Calculated properties

## Sr-Y-Mg-Ir compound SrYMg₄Ir₂ (Amm2)
MACE-MPA-0 (machine-learned potential) results
remark: without LO-TO splitting
highest phonon wavenumber at q = 0 (without LO–TO splitting): 277 cm⁻¹

## SrNi₄O₈ (strontium nickel oxide) (R-3m)
HSE results
maximum local spin moment: 1.691 μ_B

## SrPbCr₂O₈ (strontium lead chromium oxide) (I-4m2)
GGA-PBEsol results
E_f: -2.1 eV/atom

## Sc-Co-Ga compound ScCo₂Ga₄ (I4/mmm), pressure: 8 GPa
GGA-PBEsol results
DOS near EF (about ±0.2 eV): 0.777 states/eV per atom
electron spin polarization in an energy window around EF: 0.67 %
maximum local spin moment: 0.092 μ_B

## VNiSi (vanadium nickel silicide) (Pnma), shear strain of +0.75% between the [001] and [100] directions
r²SCAN results
nearest-neighbor distance averaged over all atoms: 2.330 Å
shortest V nearest-neighbour distance: 2.502 Å
longest V–neighbour distance in the first coordination sphere: 3.232 Å

## BaCrO₄ (barium chromium oxide) (I4₁/a), pressure: 5 GPa
r²SCAN results
computed minimum vertical band gap: 2.756 eV
measured: BaCrO4 (Pnma) at ambient pressure: band gap = 2.63 eV (powder, UV-visible diffuse reflectance)

## alpha-PbO2-type SnO₂ (Pbcn), -1.2% axial strain in the [001] direction
TASK results
optical transition energy (median): 11.42 eV

## Cu₂InAlSSe₃ (P1)
optB86b-vdW+U results
effective mass of electrons: 0.13 m_e